Simulation summary

We ran HSE on Cs3Na3As2 (R-3m, rhombohedral) and found that its unit-cell parameter a is 6.754 Å, its lattice parameter c is 24.93 Å, its crystal density is 3.124 g/cm³, its average distance from each atom to its closest neighbor is 3.199 Å and its average nearest-neighbor distance around Cs (CN = 13) is 4.194 Å.

We ran r²SCAN+rVV10 on SnBr2 (C2/m, monoclinic) and found that its unit-cell parameter a is 13.16 Å, its unit-cell parameter b is 4.261 Å, its lattice parameter c is 10.02 Å, its crystal density is 4.941 g/cm³, its average distance from each atom to its closest neighbor is 2.886 Å and its cell angle beta (conventional cell) is 91.86 °. Measurements on SnBr2 (Pnma) find a density of 4.92 g/cm³.

We ran r²SCAN on Ca3Cd2P4 (C2/m, monoclinic) and found that its unit-cell parameter a is 15.35 Å, its unit-cell parameter b is 4.232 Å, its lattice parameter c is 6.717 Å, its crystal density is 3.875 g/cm³, its average distance from each atom to its closest neighbor is 2.628 Å and its cell angle beta (conventional cell) is 112.9 °.

When Cs2AgBiBr6 (Fm-3m) (at 4 GPa) is calculated with r²SCAN, the unit-cell parameter a is 10.91 Å, the crystal density is 5.433 g/cm³, the average distance from each atom to its closest neighbor is 2.923 Å, the d_min(Ag–first shell) is 2.677 Å, the largest Ag–ligand distance in the first coordination shell is 2.677 Å and the volume change is -10.94 %. When Cs2AgBiBr6 (cubic double perovskite, Fm-3m) at ambient pressure is measured, a = 11.27 Å (single crystal, single-crystal X-ray diffraction).

When Rh2Cu3 (I4/mmm, tetragonal) (at p = 8 GPa) is calculated with r²SCAN, the unit-cell parameter a is 2.631 Å, the lattice parameter c is 17.50 Å, the crystal density is 10.88 g/cm³, the average distance from each atom to its closest neighbor is 2.530 Å, the d_min(Cu–first shell) is 2.459 Å and the largest Cu–ligand distance in the first coordination shell is 2.631 Å.

We ran r²SCAN on NaBa4CuC2O10 (I-42m, tetragonal) (at p = 6 GPa) and found that its unit-cell parameter a is 5.704 Å, its lattice parameter c is 15.06 Å, its crystal density is 5.558 g/cm³, its average distance from each atom to its closest neighbor is 1.792 Å, its d_min(O–first shell) is 1.281 Å and its largest O–ligand distance in the first coordination shell is 1.816 Å.

We ran r²SCAN on WAlO4 (Cmmm, orthorhombic) (+2% (001) biaxial strain) and found that its unit-cell parameter a is 6.460 Å, its unit-cell parameter b is 6.768 Å, its lattice parameter c is 2.794 Å, its crystal density is 7.470 g/cm³, its average distance from each atom to its closest neighbor is 1.922 Å and its d_min(Al–first shell) is 1.906 Å. When unstrained WAlO4 (C2/m) is measured, the density is 7.69 g/cm³ (single crystal).

When ScAlN2 (P4/mmm, tetragonal) is calculated with HSE, the unit-cell parameter a is 3.044 Å, the lattice parameter c is 4.312 Å, the crystal density is 4.155 g/cm³, the average distance from each atom to its closest neighbor is 2.152 Å, the d_min(Sc–first shell) is 2.152 Å and the largest Sc–ligand distance in the first coordination shell is 2.156 Å.

We ran r²SCAN on CsRbI2 (P-6m2, hexagonal) and found that its unit-cell parameter a is 5.194 Å, its lattice parameter c is 9.351 Å, its crystal density is 3.589 g/cm³, its average distance from each atom to its closest neighbor is 3.773 Å and its average nearest-neighbor distance around I (CN = 6) is 3.803 Å.

When CsK2RbAu2P2 (Pm, monoclinic) (-2% (001) biaxial strain) is calculated with HSE, the unit-cell parameter a is 6.200 Å, the unit-cell parameter b is 6.364 Å, the lattice parameter c is 6.562 Å, the crystal density is 5.042 g/cm³, the average distance from each atom to its closest neighbor is 2.912 Å and the d_min(Rb–first shell) is 3.449 Å.

When Fe3Ni3Sb2As (P-6) is calculated with r²SCAN (remark: not the ground state), the unit-cell parameter a is 6.179 Å, the lattice parameter c is 4.029 Å, the crystal density is 8.252 g/cm³ and the average distance from each atom to its closest neighbor is 2.411 Å.

When BaZrN2 (P4/nmm) (at 16 GPa) is calculated with r²SCAN, the unit-cell parameter a is 4.043 Å, the lattice parameter c is 7.942 Å, the crystal density is 6.563 g/cm³, the average distance from each atom to its closest neighbor is 2.147 Å, the d_min(N–first shell) is 1.951 Å and the largest N–ligand distance in the first coordination shell is 2.146 Å. As measured, BaZrN2 (P4/nmm) at ambient pressure has a = 4.161, c = 8.392 Å (powder, diffraction).

When ZrSe2 (R-3m, rhombohedral) is calculated with r²SCAN+D3(BJ), the unit-cell parameter a is 3.789 Å, the lattice parameter c is 18.98 Å, the crystal density is 5.260 g/cm³, the average distance from each atom to its closest neighbor is 2.690 Å, the d_min(Zr–first shell) is 2.690 Å and the largest Zr–ligand distance in the first coordination shell is 2.690 Å. Experiment gives ZrSe2 (hexagonal, P-3m1) a density of 5.48 g/cm³.

When CsScCdBr6 (P312, trigonal) is calculated with HSE, the unit-cell parameter a is 7.105 Å, the lattice parameter c is 8.165 Å, the crystal density is 3.580 g/cm³ and the average distance from each atom to its closest neighbor is 2.789 Å.

We ran r²SCAN+rVV10 on Hf2ZrSe4Te2 (P3m1, trigonal) (at p = 2 GPa) and found that its unit-cell parameter a is 3.782 Å, its lattice parameter c is 18.66 Å, its crystal density is 7.325 g/cm³, its average distance from each atom to its closest neighbor is 2.707 Å, its d_min(Te–first shell) is 2.864 Å and its largest Te–ligand distance in the first coordination shell is 2.886 Å.

We ran HSE on In5Ga2P5As2 (R3m, rhombohedral) (-0.75% (0001) biaxial strain) and found that its unit-cell parameter a is 4.096 Å, its lattice parameter c is 71.24 Å, its crystal density is 4.900 g/cm³, its average distance from each atom to its closest neighbor is 2.480 Å, its d_min(As–first shell) is 2.495 Å and its largest As–ligand distance in the first coordination shell is 2.642 Å.

We ran HSE on BeHgZn2S4 (I-42m, tetragonal) and found that its unit-cell parameter a is 5.445 Å, its lattice parameter c is 10.54 Å, its crystal density is 4.979 g/cm³ and its average distance from each atom to its closest neighbor is 2.230 Å.

When Cu2GaAsSe4 (I-42m, tetragonal) is calculated with r²SCAN, the unit-cell parameter a is 5.711 Å, the lattice parameter c is 11.32 Å, the crystal density is 5.286 g/cm³ and the average distance from each atom to its closest neighbor is 2.437 Å.

When Ca2In2S5 (P-3m1, trigonal) is calculated with HSE06+D3, the unit-cell parameter a is 4.016 Å, the lattice parameter c is 16.26 Å, the crystal density is 3.437 g/cm³, the average distance from each atom to its closest neighbor is 2.544 Å, the d_min(In–first shell) is 2.360 Å and the largest In–ligand distance in the first coordination shell is 2.538 Å.

When Rh2ZnIn (P4/mmm, tetragonal) is calculated with r²SCAN, the unit-cell parameter a is 3.105 Å, the lattice parameter c is 6.155 Å, the crystal density is 10.80 g/cm³ and the average distance from each atom to its closest neighbor is 2.654 Å.

We ran r²SCAN on Cs2TeCl4I2 (I4/mmm, tetragonal) (at p = 4.5 GPa) and found that its unit-cell parameter a is 7.546 Å, its lattice parameter c is 9.782 Å, its crystal density is 4.705 g/cm³, its average distance from each atom to its closest neighbor is 2.846 Å, its d_min(I–first shell) is 2.868 Å and its largest I–ligand distance in the first coordination shell is 2.868 Å.

When LuTaSe4 (P2/c) (-3% uniaxial strain along [010]) is calculated with HSE, the unit-cell parameter a is 6.534 Å, the unit-cell parameter b is 6.734 Å, the lattice parameter c is 6.811 Å, the crystal density is 7.674 g/cm³, the average distance from each atom to its closest neighbor is 2.564 Å and the d_min(Lu–first shell) is 2.858 Å.

We ran GGA-PBEsol on CaCrOS (Cmc21, orthorhombic) and found that its unit-cell parameter a is 3.683 Å, its unit-cell parameter b is 6.358 Å, its lattice parameter c is 11.15 Å, its crystal density is 3.563 g/cm³ and its average distance from each atom to its closest neighbor is 2.071 Å.

We ran r²SCAN on MgZn2O3 (I-4m2, tetragonal) and found that its unit-cell parameter a is 3.236 Å, its lattice parameter c is 13.56 Å, its crystal density is 4.748 g/cm³, its average distance from each atom to its closest neighbor is 1.970 Å, its d_min(O–first shell) is 1.962 Å and its largest O–ligand distance in the first coordination shell is 1.982 Å.